Q: What does vdW-DF2 give for trigonal PtSe2 (P-3m1) (remark: without LO-TO splitting)?
A: The highest zone-center phonon frequency is 199 cm⁻¹.

Q: What does PBEsol give for orthorhombic PdSe2 (remark: without LO-TO splitting)?
A: The highest zone-center phonon frequency is 196 cm⁻¹.
Experiment gives it a highest zone-centre phonon of 271.5 cm⁻¹ (orthorhombic puckered pentagonal layered, 300 K, Raman).

Task: estimate the r2SCAN, harmonic result for tetragonal EuPd2Si2 (I4/mmm) (remark: without LO-TO splitting).
Answer: highest zone-center phonon frequency 361 cm⁻¹
In the lab, EuPd2Si2 (I4/mmm) shows a highest zone-centre phonon of 339 cm⁻¹ (tetragonal ThCr2Si2-type, single crystal, 300 K, Raman scattering).

Q: What does HSEsol give for rock-salt CrN (Fm-3m) (remark: without LO-TO splitting)?
A: The highest zone-center phonon frequency is 433 cm⁻¹.
Experimentally, CrN (Fm-3m) has a highest zone-centre phonon of 403 cm⁻¹ (film, 300 K, far-infrared ellipsometry).

Task: estimate the r2SCANh result for wurtzite CdS (remark: without LO-TO splitting).
Answer: highest zone-center phonon frequency 300 cm⁻¹
In experiments on CdS (F-43m), the highest zone-centre phonon is 246 cm⁻¹ (film, 4.1 nm, 100 K, in situ resonant Raman).

Q: What does BEEF-vdW give for K2NiF4-type Sr2TiO4 (remark: without LO-TO splitting)?
A: The highest zone-center phonon frequency is 532 cm⁻¹.
Experiment gives it a highest zone-centre phonon of 578 cm⁻¹ (powder, Raman).

Q: What does rev-vdW-DF2 give for zinc-blende BP (F-43m) (remark: without LO-TO splitting)?
A: The highest zone-center phonon frequency is 801 cm⁻¹.
As measured, it has a highest zone-centre phonon of 794 cm⁻¹ (zinc blende, 300 K, Raman scattering).

Q: What does HSE06+D3 give for monoclinic KLuW2O8 (remark: without LO-TO splitting)?
A: The highest zone-center phonon frequency is 975 cm⁻¹.